Computed values

Crystal & Symmetry & System & Theory & Remark & Result & measured \\
\hline
Mn$_3$CuAs$_2$ & P4mm & uniaxial strain ∥ [110]: +2.4% & DFT (LDA) & - & computed band gap 0.00 eV & - \\
InAlS3 & R32 & - & DFT (PBEsol) & - & hole mass (harmonic mean over directions) 0.646 m_e & - \\
MnRh$_3$B$_2$C$_2$ & P-6m2 & uniaxial strain ∥ [0001]: -2.4% & DFT (r2SCAN) & - & density of states within about 0.2 eV of the Fermi level 0.256 states/eV per atom & - \\
Ag$_5$CuSn$_2$ & Pmm2 & (010)-plane biaxial strain: -3% & DFT (PBE) & - & longest distance from Cu to its first shell of neighbours 3.116 Å; strain normal to the (010) plane 4.736 % & - \\
ordered Mg$_{0.25}$Zn$_{0.75}$S$_{0.5}$Se$_{0.5}$ & Cm & - & DFT (PBEsol) & - & volume 21.6 Å³/atom & - \\
spinel Hf$_3$N$_4$ & - & - & DFT (PBE) & doubtful: it includes the strain energy of another functional's geometry & energy of formation -1.56 eV/atom & - \\
fluorite-type PtAl$_2$ & Fm-3m & (001)-plane biaxial strain: -2% & DFT (PBEsol) & - & volume 17.0 Å³/atom & unstrained PtAl2 (Fm-3m): volume 17.20 Å³/atom (diffraction) \\
ordered AlSb$_{0.25}$As$_{0.75}$ & P-43m & (001)-plane biaxial strain: +1.5% & GW (G₀W₀@PBE) & - & computed band gap 1.16 eV & - \\
ordered MoTe$_{1.75}$S$_{0.25}$ & Cm & (001)-plane biaxial strain: -3% & rev-vdW-DF2 & - & computed band gap 0.36 eV & - \\
MgSiO3 & R32 & -1.2% uniaxial strain along [1-100] & DFT (PBE) & - & computed smallest direct gap 5.085 eV & unstrained MgSiO3 (enstatite, Pbca): band gap 8.8 eV (300 K, normal-incidence specular reflectance) \\
delta′-NbN & P6$_3$/mmc & - & PET-OMAD-S (machine-learned potential) & without LO-TO splitting & top optical phonon 554 cm-1 & - \\
SnBrI & P3m1 & - & GW (G₀W₀@LDA) & - & computed smallest direct gap 2.802 eV & - \\
ReRu$_3$ & P6$_3$/mmc & - & DFT (PBEsol) & - & lattice constant a 5.414 Å; lattice constant c 4.282 Å; density 14.95 g/cm³; mean distance to the nearest neighbour 2.649 Å; shortest distance from Ru to its first shell of neighbours 2.649 Å; longest distance from Ru to its first shell of neighbours 2.713 Å & - \\
K2Ge2Br3I3 & Cm & - & PET-OMat-S (machine-learned potential) & - & volume 45.6 Å³/atom & - \\
ordered Ba$_{0.5}$Sr$_{0.5}$TiO$_3$ & Pmm2 & - & MACE-MPA-0+D3(BJ) (machine-learned potential) & - & volume 12.5 Å³/atom & - \\
In$_2$AlAs$_3$ & I-4m2 & (110)-plane biaxial strain: -1.2% & DFT (PBE) & - & lowest optical phonon at the zone centre (negative if imaginary) 49.54 cm⁻¹ & - \\
YGaN$_2$ & I4$_1$/amd & - & DFT (LDA) & - & energy of formation -1.16 eV/atom & - \\
Cu$_2$CdPbO$_4$ & P4mm & - & LDA+U & - & density of states within about 0.2 eV of the Fermi level 0.295 states/eV per atom & - \\
Cd3Br4Cl2 & P-1 & -1.2% biaxial strain in the (100) plane & MACE-MPA-0+D3(BJ) (machine-learned potential) & - & energy relative to the unstrained cell 1.460 meV/atom; mean in-plane stress, positive in tension -0.723 GPa & - \\
HfWSi$_4$ & Amm2 & - & MACE-MPA-0 (machine-learned potential) & without LO-TO splitting & top optical phonon 395 cm-1 & - \\
Pb2HfTiO6 & P4mm & +2% biaxial strain in the (001) plane & DFT (PBEsol) & - & hole mass (harmonic mean over directions) 0.553 m_e; energy relative to the unstrained cell 8.118 meV/atom; mean in-plane stress, positive in tension 5.042 GPa & - \\
TiMo$_2$SnSe$_8$ & C2/m & uniaxial strain ∥ [001]: -3% & GFN1-xTB (tight binding) & doubtful: it relaxed to a cell whose proportions differ from the given one's by over 8% & volume 21.0 Å³/atom & - \\
MoSiC$_2$ & P6$_3$mc & (0001)-plane biaxial strain: +1% & DFT (PBE) & - & lattice constant a 3.145 Å; lattice constant c 11.12 Å; density 5.161 g/cm³; mean distance to the nearest neighbour 1.947 Å; shortest distance from Si to its first shell of neighbours 1.901 Å; longest distance from Si to its first shell of neighbours 1.954 Å & - \\
ordered Hf$_{0.5}$Zr$_{0.5}$O$_2$ & P-4m2 & (001)-plane biaxial strain: +3% & DFT (PBE) & - & lattice constant a 3.714 Å; lattice constant c 5.201 Å; density 7.726 g/cm³; mean distance to the nearest neighbour 2.101 Å; shortest distance from Hf to its first shell of neighbours 2.096 Å; longest distance from Hf to its first shell of neighbours 2.096 Å & - \\